When Ta3VO8 (I-42m) is calculated with HISS, the mean atomic volume is 10.1 Å³ per atom. When SnTeS4 (P-1) ((100) biaxial strain, ε = +0.5%) is calculated with rev-vdW-DF2, the mean atomic volume is 24.2 Å³ per atom. We ran PET-OMat-S (machine-learned potential) on Ag3Sn2Sb (P4/mmm) and found that its mean atomic volume is 22.6 Å³ per atom. We ran r2SCAN on stannite Cu2ZnGeSe4 (I-42m) ([110] axis strained uniaxially by +3%) and found that its mean atomic volume is 22.0 Å³ per atom. When unstrained Cu2ZnGeSe4 (I-42m) is measured, the volume is 21.73 Å³/atom (diffraction). We ran HSE06 on ZrPdAuPb (F-43m) and found that its mean atomic volume is 19.6 Å³ per atom. When F (Fmmm) is calculated with PET-MAD-S 1.6+D3(BJ) (machine-learned potential), the mean atomic volume is 14.8 Å³ per atom. When VGeO4 (I41md) is calculated with PBEsol, the mean atomic volume is 9.6 Å³ per atom. When C15H7Cl2N4O2 (P21/c) (at 2 GPa) is calculated with r2SCAN+D4, the mean atomic volume is 10.4 Å³ per atom. When C15H7Cl2N4O2 (P21/c) at ambient pressure is measured, the volume is 11.85 Å³/atom (293 K, diffraction). When ordered Ba0.5Sr0.5Al2S2Se2 (C222) is calculated with r2SCAN, the mean atomic volume is 26.5 Å³ per atom. We ran PBEsol on ordered AgGaSe0.5Te1.5 (Fmm2) and found that its mean atomic volume is 24.0 Å³ per atom. We ran MACE-MPA-0+D3(BJ) (machine-learned potential) on ordered LaYO2I1.5Br0.5 (I4mm) and found that its mean atomic volume is 23.7 Å³ per atom. We ran PBEsol on Cr4Mn2CAs (P-3m1) and found that its mean atomic volume is 11.0 Å³ per atom. When LuNbSe4 (C2/c) (-0.5% biaxial strain in the (001) plane) is calculated with PBEsol, the mean atomic volume is 23.1 Å³ per atom. We ran PET-OMAD-S (machine-learned potential) on BaPbAu2As2 (P-3m1) and found that its mean atomic volume is 24.8 Å³ per atom. When Mg5PdIn2 (I4/mmm) (-0.5% biaxial strain in the (001) plane) is calculated with PBEsol, the mean atomic volume is 19.8 Å³ per atom. When Pb6CdTe7 (I4/mmm) is calculated with r2SCAN, the mean atomic volume is 34.0 Å³ per atom.